At the PBEsol+D3(BJ) level, AuLi2Ge [No. 216] shows a V/N of 14 Å³/atom. In the lab, AuLi2Ge (F-43m) shows a volume of 14.68 Å³/atom (diffraction). At the SevenNet-l3i5+D3(BJ) (machine-learned potential) level, ordered Sr0.5Ca0.5HfO3 [No. 123] shows a V/N of 14 Å³/atom. At the PBE+D3 level, In3P2As [P3m1] (-2% biaxial strain in the (0001) plane) shows a V/N of 26 Å³/atom. At the PBEsol level, Ta2WN3 [P-62m] shows a ρ of 14.66 g/cm³, an average nearest-neighbor distance of 2.050 Å, a length of lattice vector a of 5.160 Å, a cell length c of 2.886 Å and an avg. NN distance at the W site (3 neighbors) of 1.998 Å. According to r2SCAN, Ni3Cu [Pmmm] has a magnetic moment of 0.5 Bohr magnetons per atom. According to rVV10, NbMo2WSe8 [Pmm2] (-0.75% biaxial strain in the (010) plane) has a V/N of 21 Å³/atom. According to PET-OMat-S (machine-learned potential), paraelectric LiNbO3 [R-3c] has a V/N of 11 Å³/atom. Experimentally, LiNbO3 (R-3c) has a volume of 10.29 Å³/atom (diffraction). At the PET-OMAD-S (machine-learned potential) level, NbC [Fm-3m] (on the lattice of ZrC) (remark: without LO-TO splitting) shows an ω_max(Γ) of 382 cm^-1. In experiments on unstrained NbC (Fm-3m), the zone-centre TO phonon is 17 THz, or 567 cm⁻¹ (zone-centre optical mode, TO and LO not distinguished). According to PBE+D3(BJ), HfSSe [No. 10] (+1% uniaxial strain along [001]) has a lowest optical phonon frequency at Γ (imaginary shown as negative) of 57.00 cm^-1. At the PBE level, Ge2SbAsSe5 [P3m1] (remark: doubtful: the gap is so narrow that the bands may be inverted) shows an average electron effective mass of 0.43 m_e. At the SevenNet-l3i5 (machine-learned potential) level, SnGeSiN4 [No. 6] (-1.5% biaxial strain in the (100) plane) shows a strain energy of 4.145 meV per atom and an average in-plane stress (σ_xx + σ_yy)/2 (tensile > 0) of -3.323 GPa. At the PET-MAD-S 1.6 (machine-learned potential) level, BC8 Sn shows a total energy with respect to the diamond structure of 87.12 meV per atom. According to rVV10, ordered W0.5Mo0.5S2 [No. 164] has an incompressibility of 59 GPa. At the HSE06 level, In2Ga2P3As [R3m] (+3% uniaxial strain along [0001]) shows a calculated minimum direct energy gap of 0.764 eV. According to PBEsol, a 2D form of MoVS4 (on the lattice of NbMoS4) has a WF of 6.1 eV. According to revPBE, NbSi [Cmmm] has an electronic density of states near the Fermi level (within about 0.2 eV) of 0.529 states/eV per atom and a mean Fermi velocity ⟨v_F⟩ of 6.998 10⁵ m/s. At the PBEsol level, Mn2AlAs3 [P-6m2] (on the lattice of Sc2AlAs3) shows an average nearest-neighbor distance of 2.679 Å and an avg. NN distance at the Mn site (6 neighbors) of 2.655 Å. At the PBEsol level, PtCs2C2 [No. 164] (+4.5% uniaxial strain along [0001], other dimensions held) (remark: without LO-TO splitting) shows an ω_max(Γ) of 1691 cm^-1. When unstrained PtCs2C2 (P-3m1) is measured, the highest zone-centre phonon is 1835 cm⁻¹ (powder, Raman). At the r2SCAN level, InBN2 [R3m] shows an average electron effective mass of 0.20 m_e. At the HSE06@PBE level, GaIn2P3 [No. 9] shows a calculated minimum direct energy gap of 1.481 eV. At the PET-MAD-S 1.6 (machine-learned potential) level, AgInTe2 [I-42d] shows a relative energy vs. the R3m polymorph of -56.81 meV per atom. According to HSE06@PBE, α-GaN (+3% biaxial strain in the (11-20) plane) has a calculated minimum direct energy gap of 2.354 eV. As measured, unstrained GaN (wurtzite, P63mc) has a band gap of 3.5 eV. At the revTPSS level, WHfC2 [No. 25] shows an electronic density of states near the Fermi level (within about 0.2 eV) of 0.747 states/eV per atom and a mean Fermi velocity ⟨v_F⟩ of 3.013 10⁵ m/s. At the PBEsol level, VOF [No. 14] (+1% uniaxial strain along [001]) shows a length of lattice vector a of 5.050 Å, a b lattice parameter of 4.822 Å, a cell length c of 5.037 Å, a ρ of 4.753 g/cm³, an average nearest-neighbor distance of 2.011 Å and a shortest center-to-vertex distance in the O coordination polyhedron of 1.988 Å. In the lab, unstrained VOF (rutile, P42/mnm) shows a density of 4.46 g/cm³ (directly observed density).